DFT results

Cd4Mg2SeS5 (space group P3m1)
functional: DFT (LDA)
hole conductivity effective mass (directional harmonic mean): 0.376 m_e

TlTe (space group I4/mcm), -2% biaxial strain in the (100) plane
functional: DFT (PBE)
remark: doubtful
density of states N(E) averaged over approximately EF ± 0.4 eV: 0.219 states/eV per atom
total energy per atom referenced to zero strain: 3.838 meV per atom

monoclinic In2GaAsSb2 (space group C2), C2 ordering, 56% unlike pairs
functional: vdW-DF-cx
ΔHf: 0.0 eV/atom

wurtzite boron monophosphide
functional: DFT (PBE)
volume per atom: 12 Å3/atom
measured: BP (F-43m): volume 11.77 Å³/atom (diffraction)

monoclinic Nb2TiRe (space group P2/m), -2.4% equibiaxial strain in (001)
functional: DFT (PBEsol)
density of states N(E) averaged over approximately EF ± 0.2 eV: 1.075 states/eV per atom
total energy per atom referenced to zero strain: 17.10 meV per atom
average in-plane stress (tensile positive): -6.512 GPa

orthorhombic LiTaO3 (lithium metatantalate) (space group Cmcm), -2% equibiaxial strain in (100)
functional: DFT (PBEsol)
total energy per atom referenced to zero strain: 7.534 meV per atom
average in-plane stress (tensile positive): -4.254 GPa

orthorhombic MnZn2Te3 (space group Imm2)
functional: DFT (PBE)
remark: not the ground state
ΔHf: -0.3 eV/atom

trigonal ordered Ga0.5In0.25Al0.25P (space group P3m1), P3m1 ordering, 40% unlike pairs
functional: HSE06@PBE
calculated energy gap: 1.7 eV

A15 vanadium-gallium, applied [110]–[001] shear of +2.25%
functional: DFT (PBEsol)
density of states N(E) averaged over approximately EF ± 0.2 eV: 1.792 states/eV per atom
total energy per atom referenced to zero strain: 0.363 meV per atom
shear stress: 0.422 GPa

tellurium-I
functional: MACE-MPA-0+D3(BJ) (machine-learned potential)
remark: doubtful: it relaxed to a cell whose proportions differ from the given one's by over 8%
lowest Γ-point phonon frequency excluding acoustic modes (imaginary reported as negative): 69.35 cm⁻¹

orthorhombic ordered W0.5Mo0.5 (space group Cmmm), +1.5% [001] uniaxial strain
functional: DFT (PBEsol)
volume per atom: 16 Å3/atom

rhombohedral LaYAl2O6 (space group R32), +1% equibiaxial strain in (0001)
functional: GW (G0W0@PBEsol)
calculated energy gap: 7.0 eV

CdHgSe2 (space group P-4m2), -1.5% biaxial strain in the (001) plane
functional: r²SCAN+rVV10
total energy per atom referenced to zero strain: 1.649 meV per atom
average in-plane stress (tensile positive): -0.579 GPa

monoclinic ordered Hf0.25Ti0.75Si (space group P21/m)
functional: PW91
remark: doubtful: it includes the strain energy of another functional's geometry
ΔHf: -0.7 eV/atom

orthorhombic PtSi (space group Pnma), -1.6% uniaxial strain along [001]
functional: PET-OMAD-S (machine-learned potential)
total energy per atom referenced to zero strain: 2.350 meV per atom
uniaxial stress (tension positive): -3.212 GPa

hexagonal barium zirconium selenide
functional: PET-OMat-S (machine-learned potential)
volume per atom: 29 Å3/atom

cubic MnPtAgGe (space group F-43m)
functional: AM05
net magnetization: 1.0 μB per atom

rhombohedral ordered Sn0.1Si0.4Ge0.5 (space group R3m), +1% equibiaxial strain in (11-20)
functional: DFT (PBE)
volume per atom: 24 Å3/atom

Ga3AlO6 (space group Cm), at 4 GPa
functional: GFN1-xTB (tight binding)
volume per atom: 11 Å3/atom

orthorhombic WTiO4 (space group Cmmm), +3.6% [100] uniaxial strain
functional: DFT (LDA)
density of states N(E) averaged over approximately EF ± 0.2 eV: 0.575 states/eV per atom
total energy per atom referenced to zero strain: 22.33 meV per atom
uniaxial stress (tension positive): 18.63 GPa

PbSnO3 (space group Pm-3m), on the lattice of PbTiO3
functional: AM05
remark: doubtful
electron band mass: 0.27 m_e

CdZn2Te3 (space group P3m1)
functional: DFT (r2SCAN)
calculated energy gap: 1.4 eV

WSSe (space group P-6m2)
functional: DFT (PBE)
remark: doubtful: it includes the strain energy of another functional's geometry
ΔHf: -0.7 eV/atom

MoSSe, 2D sheet, in-plane strain: +3%, biaxial
functional: HSE06@PBE
remark: doubtful
IP: 5.5 eV

IrCo7 (space group Fmmm)
functional: PET-OMat-S (machine-learned potential)
lowest Γ-point phonon frequency excluding acoustic modes (imaginary reported as negative): 112.7 cm⁻¹

CsAlF4 (space group I-4m2)
functional: RPBE
volume per atom: 24 Å3/atom
measured: CsAlF4 (P-62m): volume 16.12 Å³/atom (diffraction)

orthorhombic PbHg4Se5 (space group Imm2)
functional: MACE-MPA-0 (machine-learned potential)
ΔHf: -0.2 eV/atom

trigonal InGa2Sb3 (space group P3m1)
functional: DFT (PBEsol)
volume per atom: 31 Å3/atom

hexagonal Cd3Se2Te (space group P63mc)
functional: PET-OMAD-S+D3(BJ) (machine-learned potential)
ΔHf: -0.4 eV/atom

monoclinic TiPdPt2Si3Ge (space group Pm), -1.5% [001] uniaxial strain
functional: DFT (PBEsol)
density of states N(E) averaged over approximately EF ± 0.2 eV: 0.523 states/eV per atom
total energy per atom referenced to zero strain: 1.491 meV per atom
uniaxial stress (tension positive): -2.000 GPa

C49 TiSi2 (space group Cmcm)
functional: PW91
remark: doubtful: it includes the strain energy of another functional's geometry
E − E(Fddd): -7.64 meV per atom

orthorhombic HfSiO4 (hafnium(IV) silicate) (space group Pmmm), under an applied pressure of 5 GPa
functional: HSE06@PBE
calculated energy gap: 3.9 eV
measured: HfSiO4 (amorphous) at ambient pressure: band gap 6.0 eV